Y3AlC (space group Pm-3m) by DFT-r2SCAN -> cell volume per atom 23 Å^3/atom
SrLaN4 (space group C2) by DFT-r2SCAN -> resistivity × MFP, worst axis 31.9 ×10⁻¹⁶ Ω m²
monoclinic SrCuCrSe3 (space group P2_1/m) by r2SCAN shifted to the HSE06 gap -> theoretical blueshift of the absorption onset from the bandgap 0.13 eV, direct absorption onset at α = 10 μm⁻¹ 2.11 eV, α at 589 nm (direct transitions only) 9.9 per μm, ideal solar cell efficiency η (thickness L = 0.5 μm, direct absorption) 26.2 %
Mg4RhCu (space group P4/mmm) by DFT-r2SCAN -> hyperbolic bandwidth 0.00 eV, mean interband ε″ (800–2500 nm) 27
orthorhombic Nb11W (space group Immm) by DFT-r2SCAN -> C44 19.2 GPa, C55 12.4 GPa, C66 63.4 GPa
tetragonal Sr3ScZn4 (space group P4/mmm) by DFT-r2SCAN -> resistivity × MFP, worst axis 66.9 ×10⁻¹⁶ Ω m²
A-type Y2O3 (space group P-3m1) by DFT-r2SCAN -> ∂Eg/∂p 14.4 meV/GPa, theoretical band gap volume deformation potential -2.12 eV, bulk modulus B 147 GPa [measured: Y2O3 (C-type cubic bixbyite, Ia-3): bulk modulus = 147 GPa (powder, high-pressure XRD)]
rhombohedral Mg4Pt2Au (space group R-3m) by DFT-r2SCAN -> density of states at the Fermi level with spin-orbit coupling 0.33 per eV per atom
RbHBrF (space group Cm) by r2SCAN+rVV10 -> F 2p electron count per atom (filled states) 5.6, occupied F 2p band center relative to the valence band maximum -4.52 eV
triclinic C16H16N2O3 (space group P-1) by r2SCAN+rVV10 shifted to the HSE06 gap -> direct absorption onset at α = 1 μm⁻¹ 3.46 eV, theoretical blueshift of the absorption onset from the bandgap 0.08 eV, direct absorption onset at α = 10 μm⁻¹ 3.53 eV, α at 589 nm (direct transitions only) 0.00 per μm, ideal solar cell efficiency η (thickness L = 0.5 μm, direct absorption) 1.4 %
monoclinic SrCuInP2 (space group C2/m) by DFT-r2SCAN -> electron effective mass in a direction tilted 11 degrees from the a axis 0.26 m_0, electron effective mass along [010] 0.47 m_0, electron effective mass along a direction 11° from the reciprocal axis c* 0.69 m_0
tetragonal CaRh4Ge2 (space group P4_2/mnm) by DFT-r2SCAN -> Fermi-level DOS projected onto Ca 3d orbitals (per eV per Ca atom) 0.15, Fermi-level DOS projected onto Rh 4d orbitals (per eV per Rh atom) 0.80, Fermi-level DOS projected onto Ge 4s orbitals (per eV per Ge atom) 0.043, Fermi-level DOS projected onto Ge 4p orbitals (per eV per Ge atom) 0.25